DFT results

| Crystal | Symmetry | System | Functional | Remark | Computed VBM–CBM gap [eV] | measured |
|---|---|---|---|---|---|---|
| ordered Zr0.5Ti0.5O2(001) slab | P2/c, #13 | film thickness 10.2 Å | HSE06 | - | 3.89 | bulk Zr0.5Ti0.5O2 (alloy, Pbcn): band gap = 3.65 eV (diffuse reflectance at room temperature) |
| ReSTe | F-43m, #216 | - | PBEsol | doubtful: the gap is so narrow that the bands may be crossed or inverted | 0.09 | - |
| ordered In0.4Ga0.6As | R3m, #160 | - | r²SCAN+D3(BJ) | - | 0.22 | In0.4Ga0.6As (alloy, F-43m): band gap = 0.9 eV (polycrystal, direct, n-type, extrapolated to 0 K, optical absorption) |
| PbHf2Si(100) slab | Pmn21, #31 | film thickness 5.9 Å | HSE06 | - | 0.00 | - |
| InLi2Mg | I4/mmm, #139 | - | PBE | - | 0.00 | - |
| ZnHgCd2S2Se2 | Aem2, #39 | - | PBEsol | - | 0.36 | - |
| Na3LiF4 | Pm-3m | - | HSE06@PBE | - | 8.89 | - |
| YLaO3(001) slab | C2/m, #12 | film thickness 11.4 Å | HSE06 | - | 4.70 | - |
| SrBa3F4I4 | I4mm, #107 | - | HSE06@PBE | - | 5.21 | - |
| PbGeS3 | P21/c, #14 | 2D sheet, 2-layer stack | HSE06@PBE | - | 2.71 | bulk PbGeS3 (monoclinic, P21/c): band gap = 2.57 eV |
| ordered Ta0.25Nb0.75P | Pmm2, #25 | - | HSEsol | - | 0.00 | - |
| Zr2MgO5(001) slab | Cmcm, #63 | film thickness 10.4 Å | PBEsol | - | 3.80 | - |
| AgCl | - | (001) slab, slab thickness of about 11 Å | PBE0@PBE | - | 3.33 | - |
| BiInPd2Au4 | P4/mmm, #123 | - | PBE | - | 0.00 | - |
| SnSSe | Imma | (110) surface, 5.3 Å film | HSE06@PBE | - | 1.86 | SnSSe (alloy, P-3m1): band gap = 1.59 eV (nanostructure, diffuse reflectance) |
| AlGa3P4 | P-43m | - | HSE06@PBE | - | 2.29 | - |